DFT results

[DFT (LDA)] HfO2 (Pca21), (010) surface, 10.1 Å film (remark: doubtful: it includes the strain energy of another functional's geometry): E_surf = 2.32 J m-2
[DFT (PBEsol)] GaAlO3 (R3c, No. 161), Ge at the Al position (GeAl), 12.5% Ge substitution: cell parameter a = 4.928 Å, length of lattice vector c = 13.28 Å, mean distance between the dopant and its 6 nearest neighbours = 2.023 Å, relative change in mean atomic volume = 2.188 %
[DFT (PBE)] chalcopyrite AgGaS2 (110), 4.1 Å thick film: electron affinity = 3.90 eV
[SevenNet-l3i5 (machine-learned potential)] RhO2 (P42/mnm), (001) surface, 4.7 Å film: E_surf = 1.57 J m-2
[WC] manganosite (MnO) (remark: not the ground state): net magnetic moment μ = 2.26 μB/atom
[PET-OMat-S (machine-learned potential)] SnGeSi10 (Cm, No. 8), neutral Si-site vacancy (VSi) (site 2 of 10), supercell size: 36 atoms, reference: pure elements: formation enthalpy = 1.83 eV
[DFT (PBE)] MnCoNi6 (P4/mmm, No. 123), neutral Ni-site vacancy (VNi) (next to 4 Mn and 8 Ni), 32-atom supercell: N(E) within ~0.4 eV of EF = 1.171 states/eV per atom, spin polarisation near the Fermi level = -51.01 %, net μ_spin per cell = 36.24 μ_B, maximum local spin moment = 3.388 μ_B
[DFT (r2SCAN)] B1 YN (001), 22.1 Å thick film: average nearest-neighbor distance ⟨dNN⟩ = 2.405 Å, film thickness (nucleus to nucleus) = 19.47 Å, minimum atomic pair distance r_min = 2.342 Å
[DFT (PBEsol)] wurtzite MgTe (10-10), 15.8 Å thick film: electron affinity = 3.48 eV
[DFT (PBE)] Mg2CdZnO4 (Cm), La substituting for Mg (site 2 of 2), 1 in 8: calculated width of the largest electronic gap close to EF = 0.986 eV, calculated ε(lowest unoccupied) − ε(highest occupied) = 0.000 eV
[PW91] BiSI (010) (Pnma, No. 62), 4.2 Å thick film: ionization energy = 6.40 eV [experiment: BiSI (Pnma): ionisation energy 6.1 eV (approximate, BiOI contamination on sample surface)]
[DFT (r2SCAN)] ordered Ge0.5SiSn0.5C (010) (Cm, No. 8), 3.4 Å thick film: electron affinity = 3.62 eV
[DFT (PBE)] CsRbPtCl3Br3 (R3m): calculated band-gap energy = 1.68 eV
[PBE+D3(BJ)] ordered Sb2Se0.25S2.75 (Pm, No. 6): harmonic mean of the directional hole effective masses = 1.013 m0, mixing energy relative to Sb2Se3 and Sb2S3 in the Pnma structure = 0.998 meV per atom
[DFT (LDA)] Sn3Si5 (Cmm2), neutral Si vacancy (site 3 of 3), 32-atom cell, Si-rich (remark: doubtful: it includes the strain energy of another functional's geometry): formation enthalpy = 1.67 eV
[SCAN] ordered Hf0.5Zr0.5N (P-3m1, No. 164): N(E) within ~0.4 eV of EF = 0.235 states/eV per atom
[DFT (PBEsol)] AlH3 (010) (Pnnm, No. 58), 3.7 Å thick film: electron affinity = 3.02 eV
[PBE+D3(BJ)] ordered MoS0.25Se1.75 (P3m1, No. 156), neutral Mo-site vacancy (VMo) (site 1 of 4), 36-atom supercell (remark: doubtful): net μ_spin per cell = 0.227 μ_B, maximum local spin moment = 0.073 μ_B
[DFT (r2SCAN)] KNaSe (110) (F-43m, No. 216), 7.7 Å thick film: E_surf = 0.27 J m-2
[PBE+D3(BJ)] InGaSSe (R3m), I substituting for Se, 1 in 7 (remark: doubtful): net μ_spin per cell = 0.374 μ_B, maximum local spin moment = 0.011 μ_B
[SCAN] rock-salt SnSe (Fm-3m) (remark: doubtful: it includes the strain energy of another functional's geometry): enthalpy of formation = -0.35 eV atom⁻¹ [experiment: SnSe (SOL-B): formation enthalpy -22.6 kcal/mol (298 K)]
[DFT (PBEsol)] Be2Al3GaO8 (Pm): harmonic mean of the directional hole effective masses = 2.432 m0
[SCAN] YScInAlO6 (R3, No. 146): V/N = 11.7 A^3/atom
[rSCAN] akimotoite (MgSiO3) (R-3, No. 148) (remark: doubtful: it includes the strain energy of another functional's geometry): enthalpy of formation = -2.93 eV atom⁻¹ [experiment: formation enthalpy -1509 kJ/mol, or -3.128 eV/atom (akimotoite, 298 K)]
[DFT (LDA)] LaCoO3 (R-3c, No. 167): V/N = 10.5 A^3/atom [experiment: LaCoO3 (Pm-3m): volume 11.15 Å³/atom (diffraction)]
[DFT (PBE)] SnS2, sheet: ionization energy = 6.81 eV
[DFT (PBE)] CaF2 (I4/mmm, No. 139), neutral interstitial Cu (Cu_i), biaxial ε∥ = +1% on (001), 24 atoms/cell: net μ_spin per cell = 1 μ_B, maximum local spin moment = 0.256 μ_B
[DFT (PBEsol)] ordered In0.5Al1.25Ga0.25O3 (P1, No. 1): harmonic mean of the directional hole effective masses = 3.778 m0
[DFT (PBEsol)] NbMoN2 (P-6m2, No. 187): min. optical phonon freq. at Γ (imag. as negative) = 163.9 cm-1
[PBE+D3(BJ)] WSSe (P-3m1, No. 164), 2D form, 2 ML: average nearest-neighbor distance ⟨dNN⟩ = 2.455 Å, vertical distance between the top and bottom atoms = 9.582 Å, mean interlayer d-spacing = 6.377 Å
[DFT (r2SCAN)] In2GaAlSb4 (Cm), (010) surface, 9.1 Å film: electron affinity = 3.86 eV
[DFT (PBE)] Hf4CN (100) (Cmmm, No. 65), 15.2 Å thick film: average nearest-neighbor distance ⟨dNN⟩ = 2.239 Å, film thickness (nucleus to nucleus) = 14.13 Å, minimum atomic pair distance r_min = 2.182 Å